| Compound | Symmetry | Case | Functional | Remark | Result | observed |
|---|---|---|---|---|---|---|
| Bi | - | (11-20) film, about 12 Å thick, with Sb for the outermost Bi | HSEsol | doubtful: the gap is so narrow that the bands may be crossed or inverted | calculated band gap 0.02 eV | - |
| ordered PbSe₀.₆₂₅S₀.₃₇₅ | - | freestanding sheet | DFT-LDA | doubtful | electron affinity 4.34 eV | - |
| NaTaN₂ (sodium tantalum nitride) | R-3m, rhombohedral | (11-20) surface plane, slab thickness = 4.7 Å | r²SCAN | - | surface energy 2.29 J/m2 | - |
| Ti₂AlC MAX phase | - | - | DFT-LDA | - | density of states within about 0.4 eV of the Fermi level 0.414 states/eV per atom | - |
| NiTiTa₂O₈ (nickel titanium tantalum oxide) | Imm2, orthorhombic | - | GGA-PBE | - | lattice constant a 6.681 Å; lattice constant b 6.706 Å; lattice constant c 6.074 Å | - |
| Pb5S4Se | R-3m | (11-20) surface, 6.3 Å film | GGA-PBEsol | - | work function 4.27 eV | - |
| (010)-oriented ordered W₀.₅Mo₀.₅ surface | Cmmm, orthorhombic | slab thickness = 6.7 Å | GGA-PBE | - | surface energy 3.11 J/m2 | - |
| epsilon-MoO₃ | - | freestanding sheet, 1-layer | vdW-DF-C09 | - | ionization energy 8.20 eV | MoO3 (Pnma): ionisation energy 9.5 eV |
| Sn₂S₂SeTe | P1, triclinic | neutral vacancy on the Te sublattice (V_Te) (site 1 of 2), periodic cell with 24 atoms | vdW-DF2 | - | density of states within about 0.4 eV of the Fermi level 0.269 states/eV per atom | - |
| W₂MoS₃Se₃ | Cm, monoclinic | freestanding sheet, 1-layer | vdW-DF2 | doubtful | ionization energy 5.81 eV | - |
| ordered Ga₀.₅Al₀.₅N | P1, triclinic | - | HSE06@PBE | - | calculated widest gap near the Fermi level 4.372 eV; calculated gap between filled and empty levels 4.372 eV | - |
| SnSi₅ (tin silicide) | Imm2, orthorhombic | - | PET-OMat-S (machine-learned potential) | - | formation energy 0.07 eV/atom | - |
| Mg₂ZnCl₆ (magnesium zinc chloride) | - | Se incorporated on the Cl sublattice (Se_Cl) (next to 1 Mg and 2 Zn) in a sheet, substituted fraction x = 1/18 | MACE-MPA-0 (machine-learned potential) | - | substitution energy 2.03 eV | - |
| ordered Ge₀.₅Si₂.₅N₄ | I-4, tetragonal | neutral vacancy on the Si sublattice (V_Si) (site 2 of 2), periodic cell with 28 atoms | RPBE | - | net spin moment of the cell 4 μB; largest spin moment on one atom 0.548 μB | - |
| ordered Sn₀.₁₂₅Si₀.₃₇₅Ge₀.₅ | P-43m, cubic | - | GGA-PBEsol | - | energy of mixing from SiGe and SnGe in the F-43m structure 35.95 meV/atom | - |
| RuNiSi₂ (ruthenium nickel silicide) | P2₁, monoclinic | - | PET-OMat-S (machine-learned potential) | - | bulk modulus 211 GPa | - |
| Mg₂CdZnO₄ (magnesium cadmium zinc oxide) | Pm, monoclinic | - | GGA-PBEsol | - | bulk modulus 121 GPa | - |
| Co9S8 | I4/mmm | - | r²SCAN | - | lattice constant a 6.872 Å; lattice constant c 9.717 Å | - |
| LuCl3 | C2/m | - | PBE+D3(BJ) | - | highest zone-centre vibration of the computed cell 264.6 cm⁻¹ | - |
| NaTl-type LiCd | Fd-3m | (111) surface, 7.6 Å film | GGA-PBEsol | - | work function 4.13 eV | - |
| ordered TiSi₀.₇₅Ge₀.₂₅ | Fmmm, orthorhombic | As incorporated on the Si sublattice (As_Si) (next to 2 Ge, 2 Si and 8 Ti), As doping level: 8.33% | r²SCAN | - | density of states within about 0.4 eV of the Fermi level 0.563 states/eV per atom | - |
| Li2AgCd | F-43m | - | PBE+D3 | - | calculated band gap 0.00 eV | - |
| 2H-WSe₂ | P6₃/mmc, hexagonal | - | rev-vdW-DF2 | - | lattice constant a 3.302 Å; lattice constant c 13.09 Å | a = 3.277, c = 12.947 Å (X-ray diffraction) |
| PtSSe | P2₁/m, monoclinic | - | rev-vdW-DF2 | - | density of states within about 0.2 eV of the Fermi level 0.170 states/eV per atom | - |